Calculated properties

Task: estimate the MACE-MPA-0 (machine-learned potential) result for CoCu3 (P-6m2).
Answer: elastic modulus C44 41.45 GPa, VRH Poisson's ratio 0.344, speed of sound (longitudinal, polycrystalline) 4.875 km/s, transverse wave speed c_T in a polycrystalline solid 2.374 km/s and Debye temperature from elastic constants 349.8 K

Task: estimate the HSE06+D3(BJ) result for ordered In0.5Ga0.5N (P3m1).
Answer: calculated direct band gap 1.442 eV
Experiment gives In0.5Ga0.5N (alloy, wurtzite, P63mc) a band gap of 1.75 eV (film, 295 K, optical absorption).

Task: estimate the PBEsol result for Mg2TiSiO6 (Cm) (cell parameters taken from Mg2SiGeO6) (remark: doubtful).
Answer: average electron effective mass 1.73 m_e

Task: estimate the LDA result for GaN (P63/mmc) (at p = 3 GPa).
Answer: V/N 14 A^3/atom
In experiments on GaN (P63mc) at ambient pressure, the volume is 11.52 Å³/atom (diffraction).